Simulation summary

triclinic Rb₃VF₆ (P-1, #2) was studied in r²SCAN+U shifted to the HSE06 gap, where its refractive index extrapolated to infinite wavelength equals 1.45, its electronic contribution to the dielectric constant equals 2.09, its real refractive index (589 nm) equals 1.45, its birefringence in the long-wavelength limit equals 0.004, its refractive-index anisotropy at 589 nm equals 0.004 and its Abbe number (ν_d) equals 86.
Within r²SCAN+rVV10 shifted to the HSE06 gap, C4H16Cl4CuN2O2 (C2/c) is found to have a refractive index extrapolated to infinite wavelength of 1.64, an electronic contribution to the dielectric constant of 2.68, a real refractive index (589 nm) of 1.67, a birefringence in the long-wavelength limit of 0.055, a refractive-index anisotropy at 589 nm of 0.071 and an Abbe number (ν_d) of 23.
Within r²SCAN+rVV10 shifted to the HSE06 gap, monoclinic Sr₂HgO₂At₂ (C2/m, #12) is found to have a refractive index extrapolated to infinite wavelength of 2.19, an electronic contribution to the dielectric constant of 4.79, a real refractive index (589 nm) of 2.28, a birefringence in the long-wavelength limit of 0.094, a refractive-index anisotropy at 589 nm of 0.110 and an Abbe number (ν_d) of 17.
CsKCdBr4 (P21/m) was studied in r²SCAN+rVV10 shifted to the HSE06 gap, where its refractive index extrapolated to infinite wavelength equals 1.72, its electronic contribution to the dielectric constant equals 2.97, its real refractive index (589 nm) equals 1.76, its birefringence in the long-wavelength limit equals 0.022, its refractive-index anisotropy at 589 nm equals 0.022 and its Abbe number (ν_d) equals 30.
Within r²SCAN shifted to the HSE06 gap, orthorhombic GaSbO₃ (Pcca, #54) is found to have a refractive index extrapolated to infinite wavelength of 2.12, an electronic contribution to the dielectric constant of 4.50, a real refractive index (589 nm) of 2.20, a birefringence in the long-wavelength limit of 0.143, a refractive-index anisotropy at 589 nm of 0.168 and a threshold energy for direct absorption of 1 per micrometer of 3.37 eV.
triclinic K₂TaI₂Br₄ (P-1, #2) was studied in r²SCAN+rVV10 shifted to the HSE06 gap, where its refractive index extrapolated to infinite wavelength equals 2.06, its electronic contribution to the dielectric constant equals 4.25, its real refractive index (589 nm) equals 2.06, its birefringence in the long-wavelength limit equals 0.125, its refractive-index anisotropy at 589 nm equals 0.162 and its threshold energy for direct absorption of 1 per micrometer equals 1.34 eV.
ScGe2TaO8 (I-4m2) was studied in r²SCAN shifted to the HSE06 gap, where its refractive index extrapolated to infinite wavelength equals 1.99, its electronic contribution to the dielectric constant equals 3.96, its real refractive index (589 nm) equals 2.02, its birefringence in the long-wavelength limit equals 0.092, its refractive-index anisotropy at 589 nm equals 0.095 and its Abbe number (ν_d) equals 40.
Within r²SCAN+rVV10 shifted to the HSE06 gap, C9H8Br2O3 (P21) is found to have a refractive index extrapolated to infinite wavelength of 1.80, an electronic contribution to the dielectric constant of 3.22, a real refractive index (589 nm) of 1.85, a birefringence in the long-wavelength limit of 0.326, a refractive-index anisotropy at 589 nm of 0.390 and an Abbe number (ν_d) of 20.
monoclinic CsRbNa₂Cl₄ (P2/m, #10) was studied in r²SCAN+rVV10 shifted to the HSE06 gap, where its refractive index extrapolated to infinite wavelength equals 1.60, its electronic contribution to the dielectric constant equals 2.55, its real refractive index (589 nm) equals 1.62, its birefringence in the long-wavelength limit equals 0.009, its refractive-index anisotropy at 589 nm equals 0.010 and its Abbe number (ν_d) equals 48.
Within r²SCAN+U+rVV10 shifted to the HSE06 gap, monoclinic C₂H₇Cl₂MnNO₂ (C2/c, #15) is found to have a refractive index extrapolated to infinite wavelength of 1.64, an electronic contribution to the dielectric constant of 2.70, a real refractive index (589 nm) of 1.66, a birefringence in the long-wavelength limit of 0.095, a refractive-index anisotropy at 589 nm of 0.101 and an Abbe number (ν_d) of 50.
Within r²SCAN shifted to the HSE06 gap, orthorhombic Na₂BaNb₂O₇ (Imm2, #44) is found to have a refractive index extrapolated to infinite wavelength of 2.03, an electronic contribution to the dielectric constant of 4.10, a real refractive index (589 nm) of 2.08, a birefringence in the long-wavelength limit of 0.070, a refractive-index anisotropy at 589 nm of 0.078 and an Abbe number (ν_d) of 26.
trigonal Rb₃NaPu₂O₉ (P-3m1, #164) was studied in r²SCAN shifted to the HSE06 gap, where its refractive index extrapolated to infinite wavelength equals 2.18, its electronic contribution to the dielectric constant equals 4.74, its real refractive index (589 nm) equals 2.35, its birefringence in the long-wavelength limit equals 0.007, its refractive-index anisotropy at 589 nm equals 0.014 and its Abbe number (ν_d) equals 7.3.
Within r²SCAN+rVV10 shifted to the HSE06 gap, C14H15NO6 (P-1) is found to have a refractive index extrapolated to infinite wavelength of 1.73, an electronic contribution to the dielectric constant of 3.00, a real refractive index (589 nm) of 1.79, a birefringence in the long-wavelength limit of 0.313, a refractive-index anisotropy at 589 nm of 0.380 and an Abbe number (ν_d) of 16.
Within r²SCAN+rVV10 shifted to the HSE06 gap, triclinic C₁₂H₁₀I₃N₂Sb (P-1, #2) is found to have a refractive index extrapolated to infinite wavelength of 2.13, an electronic contribution to the dielectric constant of 4.52, a real refractive index (589 nm) of 2.33, a birefringence in the long-wavelength limit of 0.205, a refractive-index anisotropy at 589 nm of 0.245 and a threshold energy for direct absorption of 1 per micrometer of 2.35 eV.
monoclinic C₄H₄N₄Cl₂ (P2₁/c, #14) was studied in r²SCAN+rVV10 shifted to the HSE06 gap, where its refractive index extrapolated to infinite wavelength equals 1.91, its electronic contribution to the dielectric constant equals 3.65, its real refractive index (589 nm) equals 2.02, its birefringence in the long-wavelength limit equals 0.469, its refractive-index anisotropy at 589 nm equals 0.597 and its Abbe number (ν_d) equals 7.5.
monoclinic Rb₂CeNpS₄ (P2/m, #10) was studied in r²SCAN+rVV10 shifted to the HSE06 gap, where its refractive index extrapolated to infinite wavelength equals 2.17, its electronic contribution to the dielectric constant equals 4.72, its real refractive index (589 nm) equals 2.35, its birefringence in the long-wavelength limit equals 0.222, its refractive-index anisotropy at 589 nm equals 0.379 and its threshold energy for direct absorption of 1 per micrometer equals 2.53 eV.
Within r²SCAN shifted to the HSE06 gap, AgHg2PdF8 (P2/m) is found to have a refractive index extrapolated to infinite wavelength of 1.91, an electronic contribution to the dielectric constant of 3.65, a real refractive index (589 nm) of 2.24, a birefringence in the long-wavelength limit of 0.169, a refractive-index anisotropy at 589 nm of 0.309 and a threshold energy for direct absorption of 1 per micrometer of 1.92 eV.
trigonal Ca₅Ta₄O₁₅ (P-3c1, #165) was studied in r²SCAN shifted to the HSE06 gap, where its refractive index extrapolated to infinite wavelength equals 2.02, its electronic contribution to the dielectric constant equals 4.08, its real refractive index (589 nm) equals 2.06, its birefringence in the long-wavelength limit equals 0.061, its refractive-index anisotropy at 589 nm equals 0.064 and its Abbe number (ν_d) equals 34.
Within r²SCAN shifted to the HSE06 gap, tetragonal TlSr₂Nb₃O₁₀ (P4/mmm, #123) is found to have a refractive index extrapolated to infinite wavelength of 2.11, an electronic contribution to the dielectric constant of 4.45, a real refractive index (589 nm) of 2.17, a birefringence in the long-wavelength limit of 0.046, a refractive-index anisotropy at 589 nm of 0.041 and an Abbe number (ν_d) of 25.
monoclinic SrPb₂MnCl₈ (P2/m, #10) was studied in r²SCAN+U+rVV10 shifted to the HSE06 gap, where its refractive index extrapolated to infinite wavelength equals 1.90, its electronic contribution to the dielectric constant equals 3.59, its real refractive index (589 nm) equals 1.95, its birefringence in the long-wavelength limit equals 0.027, its refractive-index anisotropy at 589 nm equals 0.026 and its Abbe number (ν_d) equals 25.
Within r²SCAN shifted to the HSE06 gap, zircon-type europium orthovanadate is found to have a refractive index extrapolated to infinite wavelength of 1.96, an electronic contribution to the dielectric constant of 3.85, a real refractive index (589 nm) of 2.00, a birefringence in the long-wavelength limit of 0.180, a refractive-index anisotropy at 589 nm of 0.206 and an Abbe number (ν_d) of 28.
Within r²SCAN+rVV10 shifted to the HSE06 gap, C10H9Cl2N3Zn (P-1) is found to have a refractive index extrapolated to infinite wavelength of 1.84, an electronic contribution to the dielectric constant of 3.39, a real refractive index (589 nm) of 1.91, a birefringence in the long-wavelength limit of 0.442, a refractive-index anisotropy at 589 nm of 0.535 and an Abbe number (ν_d) of 15.
Within r²SCAN shifted to the HSE06 gap, BaMg(CO3)2 (R-3c) is found to have a refractive index extrapolated to infinite wavelength of 1.64, an electronic contribution to the dielectric constant of 2.70, a real refractive index (589 nm) of 1.66, a birefringence in the long-wavelength limit of 0.161, a refractive-index anisotropy at 589 nm of 0.168 and an Abbe number (ν_d) of 69. When it is measured, the refractive index is 1.694 (at 589 nm, in the basal plane, 298 K, immersion).
tetragonal Ga(NO₂)(NO₃)₄ (I-4, #82) was studied in r²SCAN+rVV10 shifted to the HSE06 gap, where its refractive index extrapolated to infinite wavelength equals 1.66, its electronic contribution to the dielectric constant equals 2.76, its real refractive index (589 nm) equals 1.69, its birefringence in the long-wavelength limit equals 0.040, its refractive-index anisotropy at 589 nm equals 0.044 and its Abbe number (ν_d) equals 35.